Calculated properties

Zr2CoIr3In2 (space group C222) (+2% biaxial strain in the (010) plane) was studied in r2SCAN, where its calculated bandgap energy equals 0.00 eV.
Within optB88-vdW, triclinic AgZn3InS5 (space group P1, #1) (at 2 GPa) is found to have a calculated bandgap energy of 1.28 eV.
triclinic Mg4Cd2TeSe5 (space group P1, #1) was studied in HSE06, where its calculated bandgap energy equals 2.61 eV.
tetragonal CdHgTl2Cl2 (space group P-4m2, #115) was studied in HSE06, where its calculated bandgap energy equals 0.00 eV.
LiO (space group P42/mnm) (-0.8% uniaxial strain along [100]) was studied in DD-RSH-CAM, where its calculated bandgap energy equals 9.03 eV. Experiment gives unstrained LiO (P63/mmc) an optical gap of 3.0 eV (powder, 295 K, UV/Vis diffuse reflectance).
monoclinic ZrSnSSe3 (space group Cm, #8) was studied in MN15-L, where its calculated bandgap energy equals 1.04 eV.
YAgO2 (space group C2/m) was studied in SCAN+rVV10, where its calculated bandgap energy equals 2.89 eV.
Within PBEsol, CuPN2 (space group I-42d) (-2.4% biaxial strain in the (110) plane) is found to have a calculated bandgap energy of 1.66 eV.
orthorhombic YZrZn2 (space group Amm2, #38) was studied in r2SCAN, where its calculated bandgap energy equals 0.00 eV.
Within HSE06, tetragonal Na4SeS (space group P4/mmm, #123) ((1+1) SL) is found to have a calculated bandgap energy of 3.24 eV.
Within SOGGA11, monoclinic In2AlGaN3Sb (space group Pm, #6) is found to have a calculated bandgap energy of 0.00 eV.
Within MS1, rhombohedral RbClF2 (space group R-3m, #166) (with the lattice vectors of CsClF2) is found to have a calculated bandgap energy of 4.17 eV.
Within DD-r2SCANH+SOC, rhombohedral HgGa4P4Se (space group R3m, #160) (biaxial ε∥ = +1.5%, (0001) plane) is found to have a calculated bandgap energy of 1.57 eV.
tetragonal LaPt4Zn2 (space group I4/mmm, #139) (with the lattice vectors of LaNi4Zn2) was studied in r2SCAN, where its calculated bandgap energy equals 0.00 eV.
Within r2SCAN+rVV10, NaAg2BiBr4Cl2 (space group P1) is found to have a calculated bandgap energy of 2.64 eV.
Within mBEEF, rhombohedral HfSi3C4 (space group R3m, #160) is found to have a calculated bandgap energy of 1.64 eV.